Formula	Space group	System	expt.	Theory	Remark	Result
Ca3CdO4	Cmmm, No. 65	-0.5% [100] uniaxial strain	-	HSE06@PBE	-	calculated band gap Eg 4.25 eV
Ru4Pt2NiAl7	P4mm, No. 99	at 4 GPa	-	r2SCAN	-	volume change -1.807 %
MgCdS2	P3m1	+3% uniaxial strain along [11-20]	-	PBE	-	average strain perpendicular to the loading direction -1.072 %
anti-K2NiF4-type Ba4Sb2O	-	+1.5% [110] uniaxial strain	unstrained Ba4Sb2O (I4/mmm): volume = 33.55 Å³/atom (diffraction)	MACE-MPA-0 (machine-learned potential)	-	average volume per atom 37.5 Å^3/atom
CoZnO2	P3m1, No. 156	-	-	PBE	not the ground state; doubtful	density of electronic states g(E) within roughly 0.2 eV on either side of the Fermi level 0.139 states/eV per atom; spin polarisation near the Fermi level -89.69 %
ordered CrHf0.5Zr0.5N2	Cmmm, No. 65	biaxial ε∥ = -4.5%, (001) plane	-	HSEsol	-	net spin moment 0.80 μB/atom
HfPtSn	F-43m, No. 216	in the TiPtSn lattice	-	LDA	-	conduction-band effective mass 0.75 mₑ
ordered GaP0.5Sb0.5	P4/mmm, No. 123	-	-	r2SCAN	-	mass density 5.927 g/cm³; average distance from each atom to its closest neighbor 2.722 angstrom; a 3.878 angstrom; lattice constant c 5.444 angstrom; mean bond length between the Ga site and its 6 nearest neighbours 2.735 angstrom
PbPSe3	-	2D sheet, in the PbPTe3 lattice	-	PBEsol	-	VBM depth below vacuum 5.72 eV
FeNi2	Cmmm, No. 65	-	-	LAK	doubtful: it includes the strain energy of another functional's geometry	energy relative to the ordered I4/mmm structure -48.17 meV atom⁻¹
ordered Ga0.5In0.5YN2	P2/m, No. 10	-	-	LDA	-	θD from the mean sound velocity 461.6 K
MnFeB8	C2/m	on the lattice of MoFeB8	-	PBE+rVV10L	-	net spin moment 0.05 μB/atom
Zn3N2O8	P21/c, No. 14	-	-	revPBE+D3(BJ)	-	conduction-band effective mass 0.40 mₑ
sillimanite (Al2SiO5)	-	biaxial ε∥ = +1.6%, (100) plane	-	r2SCAN	-	longest Al bond length in the first coordination shell 1.945 angstrom; out-of-plane strain normal to (100) -1.606 %
ordered In0.75Ga0.25Se0.75S0.25	P3m1, No. 156	biaxial ε∥ = +0.75%, (0001) plane	-	HSE06@PBE	-	calculated band gap Eg 0.96 eV
ordered PbSe0.125Te0.875	C2/m, No. 12	-1.6% [010] uniaxial strain	-	PBE	-	hole conductivity effective mass (directional harmonic mean) 0.129 mₑ; strain energy 1.313 meV atom⁻¹; σ (uniaxial, tension positive) -0.746 GPa
Ag2Mg2CS	P4mm, No. 99	-	-	GW (G0W0@LDA)	-	calculated min. direct gap 0.681 eV
Fe4CoPt5	P4/mmm, No. 123	-2.25% strain along [100], no Poisson relaxation	-	PBEsol	-	net spin moment 1.49 μB/atom
δ-TiCu	-	-	TiCu (P4/nmm): formation enthalpy = -22.25 kJ/mol, or -0.1153 eV/atom (calorimetry)	MACE-MPA-0 (machine-learned potential)	-	formation energy per atom -0.05 eV atom⁻¹
SiGe5N8	Pm	-	-	SCAN	-	calculated min. direct gap 3.006 eV
KFe2As2	I4/mmm, No. 139	-	-	SCAN	doubtful: it relaxed to a cell whose proportions differ from the given one's by over 8%	density of electronic states g(E) within roughly 0.2 eV on either side of the Fermi level 0.431 states/eV per atom; spin polarisation near the Fermi level 39.69 %; highest spin moment of any atom 1.838 μ_B
K5AuPBi	P63mc, No. 186	-	-	LDA	-	mass density 3.881 g/cm³; average distance from each atom to its closest neighbor 2.988 angstrom; a 5.678 angstrom; lattice constant c 19.38 angstrom; average distance from the Bi site to its first coordination shell 2.755 angstrom
γ-InSe	-	-	C33 = 36 GPa	PBE+D3(BJ)	-	C33 34.58 GPa; C44 10.48 GPa
NaNiSe2	C2/c, No. 15	biaxial ε∥ = -2%, (001) plane	-	PET-OMat-S (machine-learned potential)	doubtful: it relaxed to a cell whose proportions differ from the given one's by over 8%	strain energy 3.292 meV atom⁻¹; average in-plane stress (σxx + σyy)/2 (tensile > 0) -1.279 GPa
Sc2BiAlO6	R3, No. 146	-	-	r2SCAN	-	calculated min. direct gap 2.965 eV
Ca2SnO4	Pbam, No. 55	-1.5% [001] uniaxial strain	unstrained Ca2SnO4 (Pbam): band gap = 5.05 eV	WC	-	calculated band gap Eg 2.74 eV
perovskite KMgF3	-	-	bulk modulus = 75 GPa (cubic perovskite, adiabatic)	r2SCAN	-	bulk modulus B0 81 GPa
ordered Ga0.4Al0.6As	I-4m2, No. 119	biaxial ε∥ = +1.6%, (001) plane	-	HSEsol	-	calculated min. direct gap 1.473 eV
InAuO	Cmme, No. 67	at 6 GPa	-	PET-OMat-S (machine-learned potential)	doubtful: it relaxed to a cell whose proportions differ from the given one's by over 8%	average volume per atom 18.8 Å^3/atom
ordered ZnSn0.5Si0.5O3	R3, No. 146	-	-	PBEsol	-	formation energy per atom -1.89 eV atom⁻¹
ordered ZrSe1.5S0.5	-	2D sheet, in the Pt2Se3S lattice	-	PBEsol	-	conduction band minimum below the vacuum level 5.34 eV
NiAl2	P21/m	+3.38% shear strain between [100] and [010]	-	PBE	-	calculated band gap Eg 0.00 eV